HfLa₄As₅(1 0 0) (I4), 14.1 Å thick; r2SCAN; mean density of states in a window of roughly ±0.2 eV centred on EF 0.244 states/eV per atom
AgAu3Al4O8 (Imm2); PBEsol (remark: doubtful); hole conductivity effective mass (directional harmonic mean) 0.434 mₑ
ZnPt₃Sr₂Ge₄ (C222), Si_Ge (site 3 of 3), 1 in every 12 substituted; PBEsol; substitution energy -0.25 eV
2H-MoTe2 (P63/mmc), Ti substituting for Mo, 1 in 8; rVV10 (remark: doubtful: the cell isn't fully relaxed); substitution energy -0.57 eV
VZr₃Te₈ (R3̄m); LDA; mean density of states in a window of roughly ±0.4 eV centred on EF 0.516 states/eV per atom; DOS spin polarization near EF 41.01 %; maximum site-projected spin moment 1.749 μ_B
Ca2ZrO4 (Pbam), (010) surface, 14.7 Å film; HSEsol (remark: doubtful: it includes the strain energy of another functional's geometry); γ_surf 1.22 J m⁻²
YPt2GaGe (P4/nmm); PBEsol; V/N 18.0 Å³/atom
Pd₄Te(0 0 1) (P4̄2₁c), 5.7 Å thick; PBEsol; electron work function 4.77 eV
AlGa₃In₂As₆ (Pmm2), neutral In_Al, 48-atom supercell; PBEsol; calculated HOMO-LUMO energy gap ΔEHL 0.149 eV
WMo₃Sr₂S₁₂ (C2); PET-OMAD-S (machine-learned potential); V/N 22.9 Å³/atom
InRb₂Br₅ (P4/mmm); HSE06; V/N 40.3 Å³/atom
SiBiTe3 (R-3), sheet, 3 layers; HSE06+D3; calculated minimum direct energy gap 1.579 eV; hole conductivity effective mass (directional harmonic mean) 0.732 mₑ; vs expt.: bulk SiBiTe3 (R-3): band gap = 0.25 eV (infrared absorption edge)
Al₅Cu, (110) film, approximately 9 Å thick, {111} in cubic notation; HSE06; electron work function 3.87 eV
AlGa₂Ir₃ (P4/mmm); r2SCAN; formation energy per atom -0.63 eV atom⁻¹
Ba2AuN2 (C2/c); HSE06; calculated band gap Eg 0.00 eV
Zn₂Au₅(0 0 1) (C2/c), 7.3 Å thick; HSE12; electron work function 4.89 eV
K8NaLi3P4 (Imm2); PET-OMat-S+D3(BJ) (machine-learned potential); speed of sound (shear waves, polycrystal) 2.426 km s⁻¹; θD from elastic constants 268.2 K
GaInAg₂Te₄(1 0 0) (I4̄2m), 9.4 Å thick; HSE06; calculated band gap Eg 1.16 eV; vs expt.: AgGa0.5In0.5Te2 (alloy, I-42d): band gap = 1.12 eV (film, 295 K, optical absorption edge)
PbLi₂GeSe₄ (I4̄2m), neutral Ge_Li, 32-atom supercell; vdW-DF-cx; calculated largest gap near EF 1.258 eV; calculated HOMO-LUMO energy gap ΔEHL 0.000 eV
Al₄RhIr, (010) film, thickness t ≈ 7 Å (ordered-cell indices), Co substitution at the outermost Al sites; PBEsol (remark: doubtful); DOS spin polarization near EF -60.74 %
Y4IrIn (F-43m), Ag substituting for Ir, 1 in 4; MACE-MPA-0 (machine-learned potential); substitution energy 1.70 eV
Cr₅MgS₈ (I4̄m2), neutral Vac_Cr (6-fold site), 28-atom supercell, elemental reference states; r2SCAN; ΔEf 4.08 eV
C14 Os₂Yb, Ta_Yb, 1 in every 12 substituted; PBEsol; mean density of states in a window of roughly ±0.4 eV centred on EF 2.797 states/eV per atom
ordered Mg₀.₅Hg₀.₅Te (Pmn2₁); WC; hole conductivity effective mass (directional harmonic mean) 0.445 mₑ
YbAl2Si2 (P-3m1), (11-20) surface, 16.5 Å film; MS-PBEl; electron work function 3.82 eV
Hf4MoPd (P4/mmm), (101) surface, 9.4 Å film; HSE06; electron work function 3.34 eV
Ni₅Co(112̄0) (P6̄m2), 4.9 Å thick; PBEsol; mean density of states in a window of roughly ±0.2 eV centred on EF 1.713 states/eV per atom; DOS spin polarization near EF -81.79 %; maximum site-projected spin moment 1.950 μ_B
Au₂Pd₆Pt (C2/m), neutral Vac_Pd (next to 1 Au, 8 Pd and 3 Pt), 36-atom supercell; r2SCAN; mean density of states in a window of roughly ±0.4 eV centred on EF 1.328 states/eV per atom
ReTl₂Cl₂Br₄ (C2/m); optB88-vdW (remark: not the ground state; doubtful); hole conductivity effective mass (directional harmonic mean) 2.126 mₑ
HfNb2VN4 (P3m1), neutral N vacancy (next to 3 Hf and 3 Nb), 32-atom cell; r2SCAN; average outward movement of the atoms coordinating the defect site 0.002 Å; largest atomic shift in the host crystal 0.029 Å
InPd₂Ag₄Sb (Immm); r2SCAN; calculated band gap Eg 0.00 eV
ZrFe5Ga7 (C2); WC; mean density of states in a window of roughly ±0.4 eV centred on EF 0.615 states/eV per atom; DOS spin polarization near EF -21.63 %; maximum site-projected spin moment 2.308 μ_B